Simulation summary

According to HSE06, ordered Sr0.75Ca0.25O2 (space group P2, no. 3) has a formation enthalpy of -1.93 eV/atom.

According to r2SCAN+D3(BJ), Ti2SSeTe2 (space group P3m1) has a minimum optical phonon frequency ω_min at the Γ point (imaginary modes negative) of 17.40 1/cm.

At the SCAN+rVV10 level, SbGa3N3As (space group P3m1, no. 156) shows a formation enthalpy of 0.02 eV/atom.

According to r2SCAN+SOC, hexagonal antiperovskite Ba3NBi (lattice fixed to that of Ba3NSb) has a calculated band-gap energy of 0.76 eV.

At the rVV10 level, Ca3AsBrCl2 (space group P4/mmm) (on the lattice of Ca3SbBrCl2) shows a calculated band-gap energy of 1.73 eV.

At the r²SCAN level, CaCrOTe (space group Pmn21) (remark: doubtful) shows a highest Gamma-point phonon wavenumber of the calculated cell of 547.7 1/cm.

According to r2SCAN+rVV10, GeSbTe3 (space group R3m, no. 160) (uniaxial strain ∥ [1-100]: -2.4%, transverse dimensions constant) has an avg. NN distance rNN of 2.900 Å, a shortest bond length from Te to its first coordination sphere of 2.768 Å and a longest Te–neighbour distance in the first coordination sphere of 3.109 Å.

According to HSE06+D3(BJ), PCl2Br (space group P1) has a volume of 31.3 Å³ per atom.

According to r2SCAN+D4, magnesium lutetium oxide (MgLu3O) (space group Pm-3m, no. 221) has a DOS within ~0.2 eV of EF of 0.475 states/eV per atom.

At the LDA level, pyrite-type lead dioxide (space group Pa-3, no. 205) shows a volume of 12.2 Å³ per atom. As measured, PbO2 (P42/mnm) has a volume of 13.88 Å³/atom (diffraction).

According to BEEF-vdW, GeAs4STe6 (space group P-3m1, no. 164) has a volume of 28.5 Å³ per atom.

According to r²SCAN, Rh3PtAl4 (space group Pmmm) has a minimum optical phonon frequency ω_min at the Γ point (imaginary modes negative) of 95.55 1/cm.